Calculated properties

At the r2SCAN level, Ag5CuSn2 (Pmm2) (+3% axial strain in the [100] direction) shows a calculated band gap of 0.0 eV.

According to B3LYP, Ruddlesden-Popper Sr2TiO4 (+0.75% isotropic strain within the (100) plane) has a calculated band gap of 3.8 eV. Experimentally, unstrained Sr2TiO4 (I4/mmm) has a band gap of 3.52 eV (powder, 295 K, diffuse reflectance).

At the PBEsol level, anti-Ruddlesden-Popper Ba4Sb2O (I4/mmm) shows a calculated band gap of 0.5 eV.

According to PBE0@PBE, an atomically thin sheet of BiSbSe3 has a calculated band gap of 1.7 eV.